Calculated properties

HSE run on CsGaS2-mC16 in C2/c, (001) surface, 13.8 Å film finished: ionization potential (IP) = 5.94 eV
GGA-PBE run on vacancy-ordered double perovskite Rb2TeCl6 in Fm-3m, neutral Cl interstitial, 36-atom cell finished: maximum host-atom displacement = 2.156 angstrom
GGA-PBEsol run on hexagonal close-packed Ir, Pt_{Ir} defect, 1 of 36 replaced finished: density of states within about 0.4 eV of the Fermi energy = 1.165 states/eV per atom
Tersoff (force field) run on (11-20) rhombohedral C3Si surface in #160, 7.1 Å thick finished: surface energy γ = 0.88 J m-2
GGA-PBE run on rhombohedral B2CSe in #160, freestanding sheet, 3-layer-thick film finished: E_vac − E_CBM = 3.62 eV
r²SCAN run on Ta in Im-3m finished: volume per atom = 18.2 Å^3/atom [measured: volume 18.06 Å³/atom (diffraction)]
MACE-MPA-0 (machine-learned potential) run on tetragonal SnHfSi2O8 in #119 finished: arithmetic mean of the Voigt and Reuss shear moduli = 90.91 GPa, VRH Young's modulus = 237.6 GPa, c11 = 361.5 GPa, c12 = 69.29 GPa, c13 = 143.4 GPa, c33 = 444.5 GPa
GGA-PBE run on B3 AlP finished: theoretical E_g (direct) = 3.239 eV [measured: smallest direct gap 3.62 eV]
PBEsol+U run on (110) tetragonal ordered Hf0.5Ti0.5O2 surface in #109, 9.4 Å thick (remark: doubtful: it includes the strain energy of another functional's geometry) finished: surface energy γ = 1.08 J m-2
GGA-PBEsol run on TiSTe, freestanding sheet (remark: doubtful) finished: ionization potential (IP) = 5.10 eV
optB88-vdW run on Zr3TiTe8 in P2/m finished: formation energy per atom = -0.90 eV/atom
PW91 run on rhombohedral ordered SnSe0.5Te0.5 in #166, V_{Se}^{0} defect, 28-atom simulation cell finished: largest local spin magnetic moment μ_spin = 0.000 μB
GGA-PBE run on (001) pyrite-type RhSe2 surface, 9.1 Å thick finished: theoretical band gap E_g = 0.00 eV [measured: bulk RhSe2 (phase not stated): optical gap 0.6 eV (298 K)]
PBE+D3(BJ) run on CdI2-type MgI2, freestanding sheet, 4-layer-thick film finished: E_vac − E_CBM = 2.74 eV
SevenNet-l3i5 (machine-learned potential) run on rhombohedral WSiC2 in #160 finished: arithmetic mean of the Voigt and Reuss shear moduli = 76.78 GPa, VRH Young's modulus = 209.7 GPa, c11 = 393.0 GPa, c12 = 159.8 GPa, c13 = 204.4 GPa, c33 = 421.6 GPa
PBE+D3 run on (110) tetragonal ordered CdS0.5Se0.5 surface in #123, 11.0 Å thick (remark: doubtful: it includes the strain energy of another functional's geometry) finished: surface energy γ = 0.57 J m-2
PET-MAD-S 1.6 (machine-learned potential) run on Y2ScGaN4 in R3m finished: volume per atom = 12.5 Å^3/atom
SCAN run on monoclinic ordered Ga0.5Al0.5As in #8, V_{As}^{0} defect (site 2 of 6), 36-atom cell, chemical potentials of the pure elements (remark: doubtful: it includes the strain energy of another functional's geometry) finished: ΔE_f = 4.09 eV
GGA-PBEsol run on (001) orthorhombic TiHf2N3 surface in #71, 9.4 Å thick finished: workfunction = 3.40 eV
GGA-PBEsol run on Ni2CuSn in Ama2 finished: volume per atom = 12.8 Å^3/atom [measured: Ni2CuSn (Fm-3m): volume 13.05 Å³/atom (diffraction)]
LDA run on rhombohedral Al4Ga3P7 in #160, Pb_{Ga} defect (site 3 of 3), 1 of 9 replaced (remark: doubtful: it includes the strain energy of another functional's geometry) finished: substitutional energy = 2.24 eV
GGA-PBEsol run on hexagonal W2CSi in #187 finished: unit-cell parameter a = 2.970 angstrom, length of lattice vector c = 6.500 angstrom, ρ_calc = 13.64 g/cm^3, mean nearest-neighbour distance = 2.288 angstrom, minimum interatomic distance = 2.209 angstrom
GGA-PBE run on RbLiO in Pnma finished: formation energy per atom = -1.38 eV/atom
HSE06@PBE run on (010) monoclinic Cd4BeSe2Te3 surface in #8, 6.5 Å thick finished: ionization potential (IP) = 5.96 eV